Simulation summary

r2SCAN+rVV10 gives NaRu3P3 (space group I4/mmm) a net magnetic moment μ of 0.0 Bohr magnetons per atom. DFT-PBE gives antiperovskite Sc₃AlC (space group Pm3̄m) a net magnetic moment μ of 0.0 Bohr magnetons per atom. DFT (r2SCAN) predicts that Y₆NiTl₂ (space group Immm) has a net magnetic moment μ of 0.0 Bohr magnetons per atom. DFT (r2SCAN) predicts that RbBaRuO₄ (space group P4/nmm) has a net magnetic moment μ of 0.0 Bohr magnetons per atom. r2SCAN+U predicts that Sr₃Co₂O₆ (space group C2/c) has a net magnetic moment μ of 0.0 Bohr magnetons per atom. Experimentally, Sr3Co2O6 (R-3c) has a saturation moment per atom of 0.4091 μB (powder, in a saturating field, SQUID magnetometry). DFT (r2SCAN) gives YPaO₄ (space group I4₁/amd) a net magnetic moment μ of 0.0 Bohr magnetons per atom. r2SCAN+rVV10 gives cubic rubidium tin triiodide a net magnetic moment μ of 0.0 Bohr magnetons per atom. DFT (r2SCAN) gives Cs2HgTa2O7 (space group Imm2) a net magnetic moment μ of 0.0 Bohr magnetons per atom. DFT (r2SCAN) gives Ba₂AlSbO₆ (space group Fm3̄m) a net magnetic moment μ of 0.0 Bohr magnetons per atom. r2SCAN+rVV10 gives Cs₂Cd₃SnAs₄ (space group Ibam) a net magnetic moment μ of 0.0 Bohr magnetons per atom. DFT (r2SCAN) gives Ta₅Re₂Ni₂C₃ (space group I4/mmm) a net magnetic moment μ of 0.0 Bohr magnetons per atom. DFT-PBE predicts that MgTiN₂ (space group Pnma) has a net magnetic moment μ of 0.0 Bohr magnetons per atom. DFT (r2SCAN) predicts that CePt₄Al₄ (space group P4/nmm) has a net magnetic moment μ of 0.0 Bohr magnetons per atom. DFT-PBE predicts that ThPb (space group P2₁3) has a net magnetic moment μ of 0.0 Bohr magnetons per atom. DFT-PBE predicts that Cs₂NaLuF₆ (space group Fm3̄m) has a net magnetic moment μ of 0.0 Bohr magnetons per atom. DFT (r2SCAN) predicts that MgMn₆Ga₂Ge₄ (space group P6/mmm) has a net magnetic moment μ of 0.0 Bohr magnetons per atom.